IrSnO4 (P2/c) / r2SCAN+rVV10 / calculated smallest direct gap 0.27 eV
ZrOSe (P4/nmm) / hybrid DFT (HSE06) / calculated smallest direct gap 1.32 eV / bandgap calculated with spin–orbit coupling (SOC) 1.16 eV
Ga2Te3 (Imm2) / hybrid DFT (HSE06) / calculated smallest direct gap 1.15 eV
AlN (F-43m) / hybrid DFT (HSE06) / calculated smallest direct gap 5.58 eV; vs experiment: AlN (F-43m): smallest direct gap = 5.93 eV (film, spectroscopic ellipsometry)
CoLa2SrO6 (Cmc21) / r2SCAN+U / calculated smallest direct gap 1.55 eV
FeVO4H2 (Pm) / r2SCAN+U / calculated smallest direct gap 1.09 eV
Cs2AgWS5H (Pmm2) / hybrid DFT (HSE06) / calculated smallest direct gap 1.51 eV / density 3.44 g/cc / energy above the convex hull of competing phases 112 meV per atom
Ba2CaGe2 (Pnma) / DFT (r2SCAN) / calculated smallest direct gap 0.11 eV
AlScMgS4 (P4122), spin polarization neglected / r2SCAN+rVV10 / calculated smallest direct gap 1.55 eV
HfMnN2 (P3m1) / hybrid DFT (HSE06) / calculated smallest direct gap 2.49 eV
PbTa4O11 (P2/c) / r2SCANh / calculated smallest direct gap 4.43 eV / bandgap calculated with spin–orbit coupling (SOC) 4.29 eV / density 9.15 g/cc / energy above the convex hull of competing phases 11 meV per atom; vs experiment: PbTa4O11 (R3): band gap = 3.8 eV (powder)
GaO (Pbca) / hybrid DFT (HSE06) / calculated smallest direct gap 3.23 eV
K3OsNb2O12B2 (Amm2) / hybrid DFT (HSE06) / calculated smallest direct gap 2.50 eV
LaVO4 (Cmcm) / DFT (r2SCAN) / calculated smallest direct gap 3.58 eV
HfMoO5 (P21/c) / r2SCAN+rVV10 / calculated smallest direct gap 2.83 eV
Fe2CuCsSe4 (Ccc2) / hybrid DFT (HSE06) / calculated smallest direct gap 2.08 eV / bandgap calculated with spin–orbit coupling (SOC) 1.96 eV